When In$_{2}$GaNaCl$_{6}$ (space group R-3) is calculated with PBEsol (remark: without LO-TO splitting), the ω$_{max}$(Γ) is 286 cm⁻¹.

We ran r2SCAN on Sn$_{2}$ZnMgO$_{6}$ (space group R3) (remark: without LO-TO splitting) and found that its ω$_{max}$(Γ) is 636 cm⁻¹.

When MgCa$_{2}$Se$_{3}$ (space group P-3m1) (in the Ca$_{2}$MgS$_{3}$ lattice) is calculated with PBEsol (remark: without LO-TO splitting), the ω$_{max}$(Γ) is 325 cm⁻¹.

We ran PBEsol on GaAgY$_{4}$ (space group P4/mmm) (remark: without LO-TO splitting) and found that its ω$_{max}$(Γ) is 152 cm⁻¹.

When InPd$_{2}$Ta (space group P4/mmm) is calculated with HSE06 (remark: without LO-TO splitting), the ω$_{max}$(Γ) is 182 cm⁻¹.

We ran rVV10 on N$_{2}$S$_{3}$O (space group Cc) (remark: without LO-TO splitting) and found that its ω$_{max}$(Γ) is 1021 cm⁻¹.

We ran r2SCAN on AlGa$_{3}$SbAs$_{3}$ (space group P3m1) (remark: without LO-TO splitting) and found that its ω$_{max}$(Γ) is 361 cm⁻¹.

When Ag$_{2}$HfMg (space group Fm-3m) is calculated with PET-OMAD-S (machine-learned potential) (remark: without LO-TO splitting), the ω$_{max}$(Γ) is 236 cm⁻¹.

We ran PBEsol on RuLiO$_{3}$ (space group P2$_{1}$/m) (remark: without LO-TO splitting) and found that its ω$_{max}$(Γ) is 797 cm⁻¹.

When Al3P2As (space group I-4m2) is calculated with PET-OMAD-S+D3(BJ) (machine-learned potential) (remark: without LO-TO splitting), the ω$_{max}$(Γ) is 443 cm⁻¹.

We ran PBEsol on MgV2O6 (space group C2/m) (-2.4% biaxial strain in the (010) plane, other dimensions held) (remark: without LO-TO splitting) and found that its ω$_{max}$(Γ) is 1005 cm⁻¹. In experiments on unstrained MgV2O6 (monoclinic brannerite-type, C2/m), the highest zone-centre phonon is 922 cm⁻¹ (powder, 300 K, Raman).

When Lu2InSn3O6 (space group C2/m) is calculated with SevenNet-l3i5 (machine-learned potential) (remark: without LO-TO splitting), the ω$_{max}$(Γ) is 476 cm⁻¹.